Calculated properties

EAM (force field) predicts that CoCu3 (#194) has an isotropic shear modulus μ (Hill approximation) of 53.28 GPa, an E_VRH of 141.0 GPa, an elastic stiffness coefficient c11 of 219.6 GPa, an elastic stiffness coefficient c12 of 113.8 GPa, an elastic stiffness coefficient c13 of 69.09 GPa and an elastic stiffness coefficient c33 of 254.9 GPa.
SevenNet-0 (machine-learned potential) predicts that InSc2BN4 (Cm) has an isotropic shear modulus μ (Hill approximation) of 26.64 GPa and an E_VRH of 71.14 GPa.
rVV10 gives Ge2SbInS5 (#156) an isotropic shear modulus μ (Hill approximation) of 19.17 GPa, an E_VRH of 49.98 GPa, an elastic stiffness coefficient c11 of 86.29 GPa, an elastic stiffness coefficient c12 of 45.15 GPa, an elastic stiffness coefficient c13 of 26.82 GPa and an elastic stiffness coefficient c33 of 44.07 GPa.
PET-OMAD-S (machine-learned potential) predicts that Mg2AgZn (#225) has an isotropic shear modulus μ (Hill approximation) of 24.50 GPa, an E_VRH of 64.88 GPa, an elastic stiffness coefficient c11 of 71.45 GPa, an elastic stiffness coefficient c12 of 56.56 GPa, an elastic stiffness coefficient c44 of 51.23 GPa and a Poisson's ratio ν_H in the Hill approximation of 0.324.
Stillinger-Weber (force field) predicts that Cd6S3Se2Te (#8) has an isotropic shear modulus μ (Hill approximation) of 32.68 GPa and an E_VRH of 81.83 GPa.
As measured, CrSi2 (P6222) has a shear modulus of 153.3 GPa (single crystal), a Young's modulus of 347 GPa and a Poisson's ratio of 0.16 (single crystal). DFT (r2SCAN) gives chromium disilicide (CrSi2) (#139) an isotropic shear modulus μ (Hill approximation) of 191.1 GPa, an E_VRH of 443.4 GPa, a ΔE relative to P6222 of -20.06 meV atom⁻¹, a Poisson's ratio ν_H in the Hill approximation of 0.160, a longitudinal acoustic velocity (polycrystalline average) of 9.570 km s⁻¹ and a polycrystalline transverse sound velocity of 6.088 km s⁻¹.
vdW-DF-cx gives half-Heusler LiMgBi an isotropic shear modulus μ (Hill approximation) of 21.78 GPa, an E_VRH of 53.07 GPa, an elastic stiffness coefficient c11 of 55.52 GPa, an elastic stiffness coefficient c12 of 19.33 GPa and an elastic stiffness coefficient c44 of 24.65 GPa.
In the lab, PbTiO3 (P4mm) shows a Young's modulus of 81 GPa (298 K). In the lab, PbTiO3 (perovskite, P4mm) shows a Poisson's ratio of 0.2 (ceramic, approximate). DFT (PBEsol) gives cubic lead titanate an isotropic shear modulus μ (Hill approximation) of 98.77 GPa, an E_VRH of 252.5 GPa, a ΔE relative to R3m of 11.13 meV atom⁻¹, a Poisson's ratio ν_H in the Hill approximation of 0.278 and a longitudinal acoustic velocity (polycrystalline average) of 6.208 km s⁻¹.
PET-MAD-S 1.6 (machine-learned potential) predicts that Mg2Hg3SeTe4 (#44) has an isotropic shear modulus μ (Hill approximation) of 12.42 GPa, an E_VRH of 33.67 GPa, a Poisson's ratio ν_H in the Hill approximation of 0.355, a longitudinal acoustic velocity (polycrystalline average) of 3.006 km s⁻¹, a polycrystalline transverse sound velocity of 1.424 km s⁻¹ and an elastic Debye temperature θ_D of 147.8 K.
DFT (r2SCAN) predicts that CdZnO2 (P3m1) has an isotropic shear modulus μ (Hill approximation) of 24.86 GPa, an E_VRH of 69.76 GPa, a ΔE relative to R3m of -8.08 meV atom⁻¹, a Poisson's ratio ν_H in the Hill approximation of 0.403 and a longitudinal acoustic velocity (polycrystalline average) of 4.948 km s⁻¹.
PET-OMAD-S (machine-learned potential) gives TiHfCN (P4/mmm) an isotropic shear modulus μ (Hill approximation) of 173.1 GPa, an E_VRH of 420.6 GPa, an elastic stiffness coefficient c11 of 457.5 GPa, an elastic stiffness coefficient c12 of 161.3 GPa, an elastic stiffness coefficient c13 of 95.24 GPa and an elastic stiffness coefficient c33 of 599.1 GPa.
Stillinger-Weber (force field) predicts that Hg3S2Se (P3m1) (at 3 GPa) has an isotropic shear modulus μ (Hill approximation) of 22.30 GPa, an E_VRH of 60.60 GPa, an elastic stiffness coefficient c11 of 104.2 GPa, an elastic stiffness coefficient c12 of 57.06 GPa, an elastic stiffness coefficient c13 of 53.46 GPa and an elastic stiffness coefficient c33 of 107.7 GPa.